Simulation summary

Crystal	Space group	Case	Theory	Result	measured
CoS2	Pa-3	-	BEEF-vdW	a-axis length 5.561 angstrom	a = 5.535 Å
pyrophanite (MnTiO3)	-	structure optimized with r2SCAN+U	r2SCAN0	calculated energy band gap 4.72 eV	-
cubic RbBH4	F-43m	-	LAK	isotropic shear modulus 9.60 GPa; effective isotropic Young modulus Y 24.3 GPa; effective isotropic Poisson ratio 0.267; C11 42.3 GPa; C12 5.0 GPa; C13 5.0 GPa	-
AuBe5-type ZrNi5	F-43m	-	r2SCAN+rVV10	formation energy per atom -0.30 eV atom⁻¹	formation enthalpy -209.9 kJ/mol (powder, calorimetry)
Ruddlesden-Popper Sr2TiO4	I4/mmm	-	r2SCAN0	highest phonon frequency as q → 0 including the nonanalytic term 751 cm⁻¹	-
C15 ErPt2	-	-	PBE0	volume 18.2 Å3/atom	volume 18.11 Å³/atom (diffraction)
TbB2	P6/mmm	-	DFT (PBEsol)	formation energy per atom -0.58 eV atom⁻¹	-
wittichenite BiCu3S3	-	-	HSEsol	calculated smallest direct gap 1.90 eV	BiCu3S3 (P212121): smallest direct gap 1.18 eV (film, 80 K, optical absorption onset)
Mg10Si3O14(OH)4	Pnn2	-	r2SCAN+D3	calculated energy band gap 6.21 eV	-
La5Ge3	P6_3/mcm	-	DFT-LDA	formation energy per atom -0.68 eV atom⁻¹	-
Na2SO4-V	-	-	r2SCAN meta-GGA	a-axis length 5.856 angstrom; b 9.732 angstrom; lattice parameter c 12.267 angstrom	a = 5.86 Å (oF56, on the paper's own axes)
Pb2O3	P2_1/c	-	vdW-DF3-opt2	a-axis length 7.611 angstrom; b 5.716 angstrom; lattice parameter c 7.854 angstrom; interaxial angle β 112.89 °	-
CoGa2O4	Imma	-	HSEsol	a-axis length 5.737 angstrom; b 5.876 angstrom; lattice parameter c 8.282 angstrom	-
RbAg2SbS4	P3_221	-	r2SCAN0	formation energy per atom -0.56 eV atom⁻¹	-
Bi2ZnB2O7	Pba2	-	HSE06 hybrid DFT	static dielectric constant ε0 20.8	static permittivity 18.3 (orthorhombic, single crystal, 298 K, component eps33, constant stress)
L12 Ni3Al	-	-	r2SCAN meta-GGA	spin moment per Ni atom 0.37 μB	ordered moment 0.075 μB (cubic Cu3Au type (L1_2), for Ni, magnetisation)
cubic SiP2O7	Pa-3	-	rev-vdW-DF2	calculated smallest direct gap 5.61 eV	-
Cs2MgSn3Se8	P2_12_12_1	-	r2SCANh	formation energy per atom -0.92 eV atom⁻¹	-
BaMn2Sb2	I4/mmm	-	DFT (PBE)	volume 27.1 Å3/atom	-
tetragonal U3Si	-	-	MS2	formation energy per atom -0.14 eV atom⁻¹	formation enthalpy -22 kcal/mol (298 K)
SbTeI	C2/m	-	rev-vdW-DF2	formation energy per atom -0.23 eV atom⁻¹	formation enthalpy -55.9 kJ/mol (at 298 K, by electromotive force measurements)
Cs2Cd3Te4	Ibam	-	revPBE	formation energy per atom -0.76 eV atom⁻¹	-
cubic CsSnCl3	Pm-3m	geometry optimized at the r²SCAN+rVV10 level	HISS	calculated energy band gap 1.34 eV	band gap 2.83 eV (cubic perovskite, powder, 300 K, UV-visible diffuse reflectance)
EuMnO3	Pnma	-	optB86b-vdW	formation energy per atom -2.64 eV atom⁻¹	-